Calculated properties

| Crystal | Space group | Case | Method | Remark | Result | experiment |
|---|---|---|---|---|---|---|
| Pb2ZrTiO6 | I4/m | +3% biaxial strain in the (001) plane, other dimensions held | MACE-MPA-0 (machine-learned potential) | - | strain energy 24.82 meV per atom; mean in-plane normal stress in the tension-positive convention 9.102 GPa | - |
| InP | - | -4.5% biaxial strain parallel to (001), zero out-of-plane strain | GFN1-xTB (tight binding) | without LO-TO splitting | ω_max(Γ) 396 1/cm | unstrained InP (zincblende, F-43m): highest zone-centre phonon 308.2 cm⁻¹ (4.2 K, quoted from earlier work) |